CuAlOTe (P4/nmm, No. 129) | r2SCAN | PDOS(EF) of copper 3d orbitals per eV per atom of Cu 0.098 | PDOS(EF) of aluminum 3p orbitals per eV per atom of Al 0.11 | PDOS(EF) of oxygen 2p orbitals per eV per atom of O 0.027 | PDOS(EF) of tellurium 5s orbitals per eV per atom of Te 0.013 | PDOS(EF) of tellurium 5p orbitals per eV per atom of Te 0.48
Li2IrSi3 (P6_3/mmc, No. 194), Ir-193 Moessbauer spectrometry | r2SCAN | quadrupole splitting ΔEQ of Ir -2.17 mm/s | EFG tensor eigenvalue Vzz for Ir -14.1 ×10²¹ V/m² | asymmetry parameter η of the Ir EFG tensor 0.00
NaPuWMoO8 (I-4, No. 82) | r2SCAN | Pu local moment 4.43 μB | Mo local moment 0.03 μB
Ca3SnTe4 (P4/mmm) | r2SCAN with spin–orbit coupling (remark: The undoped crystal's own electrons and holes change the coefficient by 10 μV/K or more up to 10¹⁸ per cm³ at 900 K, and the second set's often at heavier doping and lower temperature too. Those values hang on the gap, and on giving electrons and holes the same relaxation time. r2SCAN usually makes a gap too narrow. HSE06 gives these bands a gap of 0.86 eV) | intrinsic S at T = 300 K (DOS scattering model) 122 μV K⁻¹
D022 Mn3Ge | r2SCAN | Ge quadrupolar coupling constant CQ (absolute value) 6.87 MHz | Ge NQR frequency ν_NQR (highest line) 1.14 MHz
Zr2Fe2Ga (P4/mbm) | r2SCAN with spin–orbit coupling | orbital magnetic moment of zirconium with spins along c -0.019 μB | orbital moment of Zr for a-axis magnetisation -0.015 μB
Zr2FePd9 (P4/mmm, No. 123) | r2SCAN with spin–orbit coupling | orbital moment of Fe for a-axis magnetisation 0.061 μB | orbital magnetic moment of iron with spins along c 0.058 μB
LaRhIrGe2 (I-4m2, No. 119) | r2SCAN | EFG tensor eigenvalue Vzz for Ir -6.88 ×10²¹ V/m² | asymmetry parameter η of the Ir EFG tensor 0.00 | Ir quadrupolar coupling constant CQ (absolute value) 136 MHz | Ir NQR frequency ν_NQR (highest line) 67.9 MHz
CoFeCr4S8 (F-43m, No. 216) | r2SCAN | Co local moment -2.30 μB | Fe local moment -3.25 μB | Cr local moment 2.69 μB
BaGa2Ge2O8 (P2_1/c, No. 14), substitutional fluorine on the oxygen site (F_{O}), reduced coordinates (0.43, 0.19, 0.57), position 4e | r2SCAN with HSE06 band edges | vertical emission energy for radiative hole capture by the -1 state 1.52 eV
CaRu2O6 (P-31m) | r2SCAN with spin–orbit coupling | orbital magnetic moment of ruthenium with spins along c -0.011 μB | Ru orbital magnetic moment (spin quantization axis along [1 −1 0]) -0.011 μB
Y3MgAlS7 (P6_3, No. 173), holes in the valence band | HSE06 with spin–orbit coupling | 300 K Seebeck coefficient when doped to 1e+21 carriers per cubic centimeter 45 μV K⁻¹
Y6Au2Se (P2_1/c, No. 14), Au-197 Moessbauer spectrometry | r2SCAN | quadrupole splitting ΔEQ of Au 2.52 mm/s | EFG tensor eigenvalue Vzz for Au 21.0 ×10²¹ V/m² | asymmetry parameter η of the Au EFG tensor 0.93
CaBi2TiO6 (R3, No. 146) | r2SCAN | one-dimensional r.m.s. amplitude of vibration of calcium atoms at 0 K 0.046 Å | one-dimensional r.m.s. amplitude of vibration of bismuth atoms at 0 K 0.034 Å | one-dimensional r.m.s. amplitude of vibration of titanium atoms at 0 K 0.040 Å | one-dimensional r.m.s. amplitude of vibration of oxygen atoms at 0 K 0.061 Å
Fe2Pt5 (C2/c, No. 15) | r2SCAN with spin–orbit coupling | m_orb(Fe) for M ∥ [0.09 0 1] 0.070 μB | Fe orbital magnetic moment (spin quantization axis along b) 0.081 μB
LaIrSi (P4/nmm, No. 129) | r2SCAN | Ir quadrupolar coupling constant CQ (absolute value) 312 MHz | Ir NQR frequency ν_NQR (highest line) 156 MHz
AgCO3 (C2/c), at 300 K | r2SCAN | median lifetime of phonons carrying heat along the best-conducting direction 5.1 ps
Ti3O5(OH)2 (C2/m, No. 12), r2SCAN+rVV10 optimized structure | G₀W₀@PBE | calculated energy band gap 5.02 eV [experimental value: Ti3O5(OH)2 (layered trititanate, C2/m): band gap = 3.65 eV (nanostructure, UV-vis diffuse reflectance)]
wurtsalt ZnZrN2, missing zirconium atom (v_{Zr}), μi fixed by the host's decomposition phases | r2SCAN with HSE06 band edges (remark: further charges may be stable) | defect formation energy of the +4 charge state for EF at the valence band edge 2.71 eV
Mg4Ir (I4/m, No. 87) | r2SCAN | Ir quadrupolar coupling constant CQ (absolute value) 89.5 MHz | Ir NQR frequency ν_NQR (highest line) 44.8 MHz
Sr2NiSi (R3m) | r2SCAN+rVV10 | energy above the hull (EAH) 59 meV atom⁻¹ | crystal binding energy relative to isolated atoms 3.77 eV per atom | DOS at the Fermi level 0.82 per eV per atom | bare electronic specific heat coefficient γ 7.76 mJ/(mol K²) | crystallographic density Dx 3.64 g cm⁻³
Na2PdIrF8 (P-1), 193Ir Mössbauer spectrum | r2SCAN | quadrupole splitting ΔEQ of Ir -4.00 mm/s | EFG tensor eigenvalue Vzz for Ir -25.9 ×10²¹ V/m² | asymmetry parameter η of the Ir EFG tensor 0.12
Mg4Au2Zn (R-3m, No. 166), Au-197 Moessbauer spectrometry | r2SCAN | quadrupole splitting ΔEQ of Au -0.06 mm/s | EFG tensor eigenvalue Vzz for Au -0.54 ×10²¹ V/m² | asymmetry parameter η of the Au EFG tensor 0.00
PtTe5 (P2/m) | r2SCAN+rVV10 | EFG tensor eigenvalue Vzz for Pt 2.43 ×10²¹ V/m² | asymmetry parameter η of the Pt EFG tensor 0.55